Calculated properties

Calculations on KCl₂ (I4/mmm) with HSE06 yield a theoretical direct band gap of 4.411 eV. Calculations on K₂AuBi (Cmcm) with r2SCAN yield a relative permittivity εr (electronic contribution, averaged over directions) of 7.954 and an orientationally averaged refractive index in the long-wavelength limit of 2.820. Calculations on Al4Se3S3 (Cm) with TASK (remark: doubtful) yield a hole effective mass (harmonic mean over directions) of 0.749 m₀. Calculations on CuAlI₄ (I4̄) with PBEsol yield a volume per atom of 35.6 A^3/atom. Calculations on CoSi (cobalt monosilicide) (Pnma) (-0.5% uniaxial strain along [010]) with r2SCAN yield a theoretical Eg of 0.00 eV. With r2SCAN, we obtain for HfV4 (C2/m) (remark: doubtful: it relaxed to a cell whose proportions differ from the given one's by over 8%) a theoretical Eg of 0.00 eV. Calculations on Mo2N (P-31m) (on the lattice of Ta2N) with HSE06 (remark: without LO-TO splitting) yield a top zone-centre optical mode of 520 cm⁻¹. With vdW-DF2, we obtain for monoclinic Y2O3 (C2/m) (+3.38% shear strain between [100] and [010]) a theoretical Eg of 4.09 eV. Measurements on unstrained Y2O3 (Ia-3) find a band gap of 5.5 eV. Calculations on PtZn₃ (P4/mmm) with HISS yield a density of states within about 0.2 eV of the Fermi energy of 0.211 states/eV per atom, an average electron speed at the Fermi level of 11.92 10⁵ m/s, an elastic stiffness c11 of 160.5 GPa, an elastic stiffness c12 of 80.49 GPa, an elastic stiffness c13 of 107.6 GPa and an elastic stiffness c33 of 84.28 GPa. Calculations on RbNa2AgSO (Pmn21) with PBEsol yield a K0 of 25 GPa. With PBE0-1/3, we obtain for KAlS₃ (Cmc2₁) (on the lattice of KTlS3) a theoretical Eg of 2.49 eV. With PBEsol, we obtain for KYS₂ (P3̄m1) (on the lattice of KBiS2) an optical transition energy (median) of 5.845 eV. With SCAN+rVV10, we obtain for TaNi6Zn (P-6m2) a theoretical Eg of 0.00 eV. With MACE-MPA-0 (machine-learned potential), we obtain for TaNi₅ (Cmmm) a G_Hill of 96.86 GPa, an isotropic Young's modulus in the Voigt–Reuss–Hill (VRH) scheme of 252.2 GPa, a Poisson's ratio from the Hill-averaged bulk and shear moduli of 0.302, a speed of sound (longitudinal, polycrystalline) of 5.571 km s⁻¹, an aggregate shear-wave velocity VS of 2.967 km s⁻¹ and a Debye temperature ΘD from the average sound velocity of 431.9 K. Calculations on Al₂RuCu (Fm3̄m) with vdW-DF2 yield a density of states within about 0.2 eV of the Fermi energy of 0.444 states/eV per atom and an average electron speed at the Fermi level of 6.460 10⁵ m/s. Calculations on YSc₂AlO₆ (R3) with r2SCAN yield an E_form of -3.57 eV per atom. Calculations on 2H-niobium(IV) selenide (P6₃/mmc) (+1.5% shear strain between [1-100] and [0001]) with LDA yield a density of states within about 0.2 eV of the Fermi energy of 0.937 states/eV per atom, a strain energy per atom of 0.062 meV atom⁻¹ and a shear stress of 0.055 GPa. With r2SCAN, we obtain for Sr₂Mg₂HfScPd₄ (C222) (remark: without LO-TO splitting) a top zone-centre optical mode of 291 cm⁻¹. With PBEsol, we obtain for ZrTiNb₂N₂ (Pm) a density of states within about 0.2 eV of the Fermi energy of 0.427 states/eV per atom, a G_Hill of 119.5 GPa, an isotropic Young's modulus in the Voigt–Reuss–Hill (VRH) scheme of 304.5 GPa, an orientationally averaged unscreened plasma frequency of 2.836 eV, a mean ρ0 × λ over crystal directions of 20.90 10⁻¹⁶ Ω m² and a Poisson's ratio from the Hill-averaged bulk and shear moduli of 0.274. With r2SCAN, we obtain for Cu₂CdGeSSe₃ (Cm) (at 1 GPa) a maximum distance from S to its first-shell neighbors of 2.558 Å and a ΔV/V0 of -1.445 %. With HLE17, we obtain for K₂ScSbTe₃S (Pm) a hole effective mass (harmonic mean over directions) of 1.551 m₀. With r2SCAN, we obtain for NiAs-type vanadium monophosphide (P6₃/mmc) (started as NiAs type) a density of states within about 0.2 eV of the Fermi energy of 0.620 states/eV per atom, an ωp (basal plane) of 2.981 eV, a mean ρ0 × λ over crystal directions of 14.59 10⁻¹⁶ Ω m², a resistivity–mean free path product in the basal plane of 16.17 10⁻¹⁶ Ω m² and a ρ0λ along c of 12.21 10⁻¹⁶ Ω m². Calculations on KRhSe₂ (R3m) with PET-OMAD-S (machine-learned potential) (remark: without LO-TO splitting) yield a top zone-centre optical mode of 232 cm⁻¹. Calculations on NbPdCu₄ (F4̄3m) with r²SCAN+SOC yield a density of states within about 0.2 eV of the Fermi energy of 0.622 states/eV per atom. Calculations on FeNi₄ (I4/m) with PBEsol yield a magnetic moment of 1.03 μB per atom. As measured, Fe0.2Ni0.8 (alloy, Fm-3m) has a saturation moment per atom of 1.03 μB (magnetisation). Calculations on MgAu2Al (Fm-3m) with PET-OMAD-S (machine-learned potential) yield a volume per atom of 16.5 A^3/atom. Calculations on ScNi₄Ga (F4̄3m) with N12 yield an E_form of -0.49 eV per atom. With PET-MAD-S 1.6 (machine-learned potential), we obtain for Ac₂YTl₃Te₆ (C2/m) an aggregate shear-wave velocity VS of 1.554 km s⁻¹ and a Debye temperature ΘD from the average sound velocity of 151.8 K. With PET-MAD-S 1.6+D3(BJ) (machine-learned potential), we obtain for HfZrSnS₆ (Cm) (+2% biaxial strain in the (001) plane, other dimensions held) a lowest optical phonon frequency at Γ (imaginary shown as negative) of 48.81 cm⁻¹. Calculations on α-oxygen (O) (at 1.5 GPa) with HSE06+D3 yield a magnetic moment of 1.00 μB per atom. Calculations on cubic antiperovskite Ca₃AuN (-1.2% uniaxial strain along [001]) with HSE06 yield a density of states within about 0.2 eV of the Fermi energy of 0.435 states/eV per atom, a strain energy per atom of 0.965 meV atom⁻¹ and a σ_uniaxial (tensile > 0) of -1.192 GPa. Calculations on Rb₂ZnSnTe₄ (I4̄2m) with OFR2 yield a volume per atom of 34.2 A^3/atom.